ordered ZnSnAs1.5P0.5 (space group C2, #5) / vdW-DF-cx (remark: doubtful: the gap is so narrow that the bands may be crossed or inverted) / calculated bandgap: 0.02 eV
15R-zinc sulfide, +1.5% uniaxial strain along [0001], other dimensions held / r2SCAN / directional harmonic mean hole mass ⟨1/mh*⟩⁻¹: 0.477 m_0 / strain energy: 1.879 meV per atom / uniaxial stress σ (positive in tension): 2.229 GPa; vs expt.: unstrained ZnS (phase not stated): hole mass = 0.59 m_e
ScAg2SbS4 (space group P2/m, #10) / r2SCAN / ΔEf: -0.80 eV/atom
Co5Pd4 (space group I4/mmm, #139) / EAM (force field) / compression modulus: 189 GPa
Na2AlVO4 (space group P2/m, #10) / PBEsol (remark: not the ground state) / atomic volume: 9.9 Å^3/atom
CsTcF6 (space group R-3m, #166) / HSE06 (remark: doubtful: it includes the strain energy of another functional's geometry) / ΔEf: -2.45 eV/atom
MgHg3Se3Te (space group P3m1), +1.5% biaxial strain in the (11-20) plane / r2SCAN / atomic volume: 30.7 Å^3/atom
MgO10 (space group P4/mmm, #123) / vdW-DF-C09 (remark: without LO-TO splitting) / ω_max(Γ): 1450 cm^-1
Sc3IrZn2 (space group I4/mmm, #139), I4/mmm order with 56% unlike pairs / LDA / DOS within ~0.4 eV of EF: 0.620 states/eV per atom
SrIn3 (space group Pm-3m, #221) / r2SCAN (remark: without LO-TO splitting) / ω_max(Γ): 140 cm^-1
LaBi2O4I (space group P4/mmm, #123) / MACE-MPA-0 (machine-learned potential) / atomic volume: 19.9 Å^3/atom; vs expt.: volume = 19.32 Å³/atom (diffraction)
Pb2MgSbAs (space group Cmc21, #36) / mBEEF (remark: doubtful: it includes the strain energy of another functional's geometry) / ΔEf: -0.17 eV/atom
C5H10N10O2 (space group P-1, #2), at 1 GPa / r2SCAN+D3(BJ)-ATM (remark: doubtful) / conduction-band effective mass: 5.41 m_0
zinc polonide (space group F-43m, #216) / optB88-vdW (remark: without LO-TO splitting) / ω_max(Γ): 154 cm^-1
NbWMo2Se8 (space group Imm2, #44) / TM (remark: doubtful: it includes the strain energy of another functional's geometry) / ΔEf: -0.74 eV/atom
Ta2Nb2CN3 (space group Cm, #8), -2% uniaxial strain along [100] / SevenNet-l3i5 (machine-learned potential) / strain energy: 5.359 meV per atom / uniaxial stress σ (positive in tension): -7.759 GPa
ScHfP2 (space group R-3m, #166) / N12 / DOS within ~0.2 eV of EF: 0.337 states/eV per atom / mean carrier speed at the Fermi energy: 6.978 10⁵ m/s
PaRu2In (space group Fm-3m, #225), +1.6% biaxial strain in the (001) plane, other dimensions held / rVV10 (remark: doubtful: the average over energy may be far from the value at the Fermi level itself, and can even change the other way) / DOS within ~0.2 eV of EF: 1.042 states/eV per atom / mean carrier speed at the Fermi energy: 1.307 10⁵ m/s
NaZr3O6 (space group Cm, #8) / r2SCAN / mean Na-site bond distance (CN = 4): 2.283 angstrom
ZrO2 (space group P42/nmc), +2.25% shear strain between [100] and [001] / rSCAN / conduction-band effective mass: 0.83 m_0
Ag5Al2 (space group I4/mmm, #139), at 2.5 GPa / PBEsol+SOC / atomic volume: 15.8 Å^3/atom
Ti2ZrMoS8 (space group P2/m, #10), -0.75% uniaxial strain along [100] / rVV10 / atomic volume: 20.0 Å^3/atom
Zr4PbCdC2 (space group P-6m2, #187), on the lattice of Zr4GeCdC2 / LDA / calculated bandgap: 0.00 eV
Ti4MnCu3 (space group P4/mmm, #123) / LDA (remark: doubtful) / ΔEf: -0.15 eV/atom